DFT results

Calculations on monoclinic Ag2Sc2SSe3 [C2, #5] with PET-OMat-S (machine-learned potential) yield a θ_D from the mean sound velocity of 151.5 K.

With MACE-MPA-0 (machine-learned potential), we obtain for tetragonal LaCuSb [I41md, #109] a C44 of 36.75 GPa, a Poisson's ratio from the Hill-averaged bulk and shear moduli of 0.262, a polycrystalline longitudinal elastic wave velocity v_l of 4.045 km/s, a speed of sound (shear waves, polycrystal) of 2.297 km/s and a θ_D from the mean sound velocity of 260.2 K.

With GGA-PBEsol, we obtain for trigonal NaCaInF6 [P3, #143] a G_VRH of 43.43 GPa, a VRH-averaged elastic modulus E of 112.2 GPa, a C11 of 149.1 GPa, a C12 of 56.93 GPa and a C13 of 64.88 GPa.

Calculations on ZrAuGa2 [P4/mmm] with HSE06 yield an E_form of -0.58 eV atom⁻¹.

With GGA-PBEsol, we obtain for tetragonal ordered W0.5Mo0.5Ru [P4/mmm, #123] a C13 of 261.1 GPa, a C33 of 439.6 GPa, a C44 of 162.0 GPa, an orientationally averaged unscreened plasma frequency of 8.708 eV, an unscreened plasma energy in the basal plane of 9.143 eV and a Drude plasma frequency for light polarized along c of 7.766 eV.

With MACE-MPA-0 (machine-learned potential), we obtain for tetragonal TaNbCo6Al4 [I4/mmm, #139] (biaxial ε_∥ = -2.25%, (001) plane) a volume per atom of 12.3 Å3/atom.

Calculations on GaAl3N4 [C2/m] (-1% biaxial strain in the (001) plane) with GGA-PBEsol yield a strain energy per atom of 3.202 meV per atom and an average in-plane stress (tensile positive) of -5.726 GPa.

Calculations on orthorhombic Ag2GeS3 [Cmc21, #36] with SevenNet-0 (machine-learned potential) yield an E_form of -0.24 eV atom⁻¹. Measurements on it find a formation enthalpy of -198 kJ/mol, or -0.342 eV/atom (298 K, EMF).

With GGA-PBEsol, we obtain for rhombohedral NaZr2BiTe2 [R-3m, #166] a density of electronic states g(E) within roughly 0.2 eV on either side of the Fermi level of 0.405 states/eV per atom.

Calculations on orthorhombic AgScZr2 [Pmm2, #25] with GGA-PBEsol yield an E_form of -0.12 eV atom⁻¹.

With r2SCAN-L, we obtain for trigonal Cs2LiScCl6 [P-3m1, #164] a volume per atom of 27.6 Å3/atom. Measurements on Cs2LiScCl6 (R-3m) find a volume of 27.66 Å³/atom (diffraction).

With HSE06, we obtain for tetragonal Al2Te5 [I4/m, #87] a calculated VBM–CBM gap of 1.82 eV.

Calculations on TaBiV2O10 [Amm2] with GGA-PBEsol yield a volume per atom of 15.8 Å3/atom.

With AM05, we obtain for tetragonal SrCuO2 (+1.2% [110] uniaxial strain) a density of electronic states g(E) within roughly 0.2 eV on either side of the Fermi level of 0.181 states/eV per atom and a mean carrier speed at the Fermi energy of 6.696 10⁵ m/s.

With r2SCAN-L, we obtain for tetragonal Mg2ZnN2 [I4/mmm, #139] a calculated min. direct gap of 0.623 eV.

With r²SCAN, we obtain for Hf3TiC4 [Pmmm] a volume per atom of 11.9 Å3/atom.